DFT results

When cubic antiperovskite Sr3SnO is calculated with PET-OMat-S (machine-learned potential), the volume per atom is 28 Å^3/atom. When Ca4BaTe5 (space group I4/mmm) is calculated with DFT-r2SCAN, the volume per atom is 35 Å^3/atom. When CrAs2 (space group P63/mmc) is calculated with PET-OMat-S (machine-learned potential), the volume per atom is 18 Å^3/atom. We ran WC on VPt (space group P4/mmm) (+2% biaxial strain in the (001) plane) and found that its volume per atom is 14 Å^3/atom. In experiments on unstrained VPt (P4/mmm), the volume is 14.08 Å³/atom (diffraction). We ran DFT-HSE06 on Sr3InO (space group No. 221) and found that its density of electronic states g(E) within roughly 0.2 eV on either side of the Fermi level is 0.702 states/eV per atom. When HfFeIrIn (space group F-43m) is calculated with DFT-PBEsol, the B0 is 204 GPa. We ran DFT-r2SCAN on Pt6InSi (space group P4/mmm) and found that its ΔEf is -0.4 eV atom⁻¹. We ran DFT-PBEsol on CsK2Cl3 (space group No. 164) and found that its volume per atom is 34 Å^3/atom. We ran DFT-PBEsol on Ba3Lu2O6 (space group No. 139) and found that its minimum optical phonon frequency ω_min at the Γ point (imaginary modes negative) is 50.52 cm-1, its orientationally averaged electronic relative permittivity εr,∞ is 4.328, its n∞ (orientational average) is 2.080 and its optical anisotropy Δn (ne − no) is 0.065. We ran DFT (LDA) on Ar (space group No. 223) (at p = 3 GPa) (remark: without LO-TO splitting) and found that its highest Γ-point phonon frequency is 239 cm-1. We ran DFT-r2SCAN on Au2Ag3 (space group Immm) and found that its minimum optical phonon frequency ω_min at the Γ point (imaginary modes negative) is 47.15 cm-1. We ran CAM-B3LYP on Li2Sr2PAs (space group P-6m2) and found that its calculated smallest direct gap is 4.712 eV. We ran r2SCAN+rVV10 on TaNb2HfC4 (space group No. 156) and found that its volume per atom is 14 Å^3/atom. We ran GAM on RhPt3Zn4 (space group No. 123) (shear strain of +1.5% between the [100] and [001] directions) and found that its density of electronic states g(E) within roughly 0.2 eV on either side of the Fermi level is 0.223 states/eV per atom, its E_strained − E_unstrained is 1.262 meV per atom and its shear stress is 1.817 GPa. We ran PBEsol+U on Ag2CoBr4 (space group I-42m) and found that its magnetization M is 0.4 μB/atom. We ran DFT-PBEsol on CsKPdICl3 (space group No. 6) and found that its volume per atom is 35 Å^3/atom.